Computed values

With DFT-PBE, we obtain for Na (sodium) (Im-3m) a theoretical bandgap of 0.00 eV. Experiment gives Na (Im-3m) a band gap of 0 eV (bcc, a metal, no gap).
Calculations on wurtzite copper(I) iodide (P63mc) (+1.6% uniaxial deformation along [0001], cell otherwise fixed) with B3LYP yield a theoretical bandgap of 2.61 eV. In the lab, unstrained CuI (zincblende, F-43m) shows a band gap of 3.1 eV.
Calculations on AlB2-type zirconium diboride (P6/mmm) with PET-OMAD-S (machine-learned potential) (remark: without LO-TO splitting) yield a highest Γ-point phonon frequency of 740 cm^-1.
With DFT-r2SCAN, we obtain for SnSi4C3Ge2 (P3m1) a density of states N(E) averaged over approximately EF ± 0.2 eV of 0.169 states/eV per atom.
With HSE06@PBE, we obtain for Ba2OCl2 (Cmmm) a theoretical minimum direct band gap of 4.807 eV.
Calculations on ordered Ba0.5Sr0.5TiO3 (P4/mmm) with DFT-PBEsol yield a theoretical minimum direct band gap of 1.984 eV. Measurements on Ba0.5Sr0.5TiO3 (alloy, Pm-3m) find a smallest direct gap of 3.96 eV (film, optical transmittance).
With DFT-PBE, we obtain for Ga2Al2SiO8 (C2/m) (remark: doubtful) an orientationally averaged effective hole mass (harmonic average) of 3.640 mₑ.
Calculations on Fe2CoNiB2 (Fmm2) (+1.5% biaxial strain in the (001) plane) with PET-OMat-S (machine-learned potential) yield an E(ε) − E(0) of 4.883 meV/atom and an average in-plane normal stress (+ tensile, − compressive) of 5.739 GPa.
With DFT-PBEsol, we obtain for ordered Ge0.25Si0.75O2 (Cmmm) (under biaxial strain of +1.6% in the (001) plane) an average electron effective mass of 0.41 mₑ.
With r2SCAN+rVV10, we obtain for a nanosheet of MoSe2 (molybdenum diselenide) (remark: without LO-TO splitting) a highest Γ-point phonon frequency of 355 cm^-1.
Calculations on VNbN2 (P3m1) (at 6 GPa) with DFT-PBE yield a cell volume per atom of 11.7 Å³/atom.
With DFT-PBEsol, we obtain for ordered Si0.5Ge0.5O2 (P1) (P1 configuration, 50% heteroatomic pairs) (remark: doubtful) an energy difference ΔE with respect to the P21 ordered configuration of -14.84 meV/atom.
With PBE+D3(BJ), we obtain for RbTlBi2O4 (C2) (+1% strain applied along the [100] axis) a theoretical bandgap of 2.10 eV.
With DFT-r2SCAN, we obtain for BaPbTi2O6 (Cm) a cell volume per atom of 12.8 Å³/atom.
Calculations on O1-cobalt dioxide with DFT (LDA) yield a density of states N(E) averaged over approximately EF ± 0.2 eV of 0.915 states/eV per atom, an average Fermi velocity of 1.603 10⁵ m/s, a spin polarization near the Fermi level of -37.40 % and a maximum atom-resolved spin moment of 0.475 μ_B.
With WC, we obtain for Mg6AuPd (P4/mmm) (remark: doubtful: it includes the strain energy of another functional's geometry) a ΔHf of -0.35 eV/atom.